Simulation summary

Crystal & Symmetry & System & measured & Functional & Remark & Calculated band gap [eV] \\
\hline
Zn₃SiGe₂C₃S₃ & P31m & P31m atomic arrangement with 33% mixed pairs & - & PBEsol & - & 1.3 \\
Au₂ZnGeSe₄ & Pmn2₁ & - & - & LDA & - & 0.3 \\
TiAlMo5 & Fmm2 & at 3 GPa & - & HSE12 & - & 0.0 \\
calcite-type FeBO3 & R-3c & - & - & HSE06 & - & 3.5 \\
CaGe2O5 & P-1 & at 12 GPa & - & PBEsol & - & 3.1 \\
Cu₃AsSeS₃ & Aem2 & - & - & HSE06 & doubtful & 0.4 \\
MoReS₂Te₂ & Cm & +1.2% shear, axes [001] and [010] & - & r2SCAN+D3(BJ) & - & 0.0 \\
Zr₂Nb₂B₃ & C2/m & - & - & WC & - & 0.0 \\
GeTiO₃ & Amm2 & - & - & GW (G0W0@PBE) & - & 3.5 \\
Co₂Ni₃Pd₃ & P2/m & +2% [010] uniaxial strain & - & PBEsol & - & 0.0 \\
HfZrTa₄Mo₂C₆ & Pm & biaxially strained by +0.75% in the (010) plane & - & HSE06 & - & 0.0 \\
monoclinic benzene (C₆H₆) & - & at 2 gigapascals & - & r2SCAN+rVV10 & - & 4.3 \\
TaP₂ & P6/mmm & - & - & MS1 & - & 0.0 \\
VCrB₂ & Amm2 & biaxially strained by +0.75% in the (001) plane & - & r2SCAN & - & 0.0 \\
Mg₄SeSTe₂ & P1 & - & - & mTASK & - & 4.4 \\
Ca3HfSnO7 & I4mm & - & - & evGW0@r2SCAN & - & 5.1 \\
Al₃PAsSb & P3m1 & keeping the Ga₃PAsSb lattice & - & HSEsol & - & 0.9 \\
PtAlIn & P4/nmm & +2.25% [100] uniaxial strain & - & rev-vdW-DF2 & - & 0.0 \\
Ti₂VSSe₅ & P3m1 & +4.5% shear, axes [112̄0] and [11̄00] & - & OFR2 & - & 0.0 \\
AgH & P63mc & - & - & HSE06 & - & 1.7 \\
Ta₃WCo₈ & R3m & FM state & - & SCAN+rVV10 & - & 0.0 \\
SnSi₄Ge₄C & Cm & biaxially strained by +2.25% in the (100) plane & - & r2SCAN & - & 0.0 \\
Sc2Sb4O8BrCl & I4/mmm & - & - & evGW@r2SCAN & - & 2.2 \\
TiNb₄C₄ & I4/m & -2% [110] uniaxial strain & - & HSE03 & - & 0.0 \\
alpha-N & Pa-3 & at 2 GPa & N2 (Pa-3): optical gap = 8.5 eV (film, 6 K, VUV absorption) & HSE06+D3 & - & 9.1 \\
C₆H₁₆Al₂Cl₄N₂ & P1̄ & - & - & HSE06+D3 & - & 7.0 \\
Ta2SnO6 & C2/m & -2.4% biaxial strain in the (001) plane & - & HSE06 & - & 3.3 \\
NbMnFeGa & P-43m & on the lattice of VMnFeGa & - & r2SCAN & doubtful & 0.0 \\
C2H3As & Cmc21 & - & - & r2SCAN+rVV10 & - & 3.0 \\
La₂SbSe & Fd3̄m & - & - & HSE06 & - & 0.0 \\
Al₇AsSb₆ & I4̄m2 & - & - & r2SCAN+rVV10 & - & 1.2 \\
S & P3₂21 & +1.5% [0001] uniaxial strain, lateral dimensions fixed & unstrained S (native sulfur, Fddd): band gap = 2.6 eV (approximate) & mTASK & - & 3.2 \\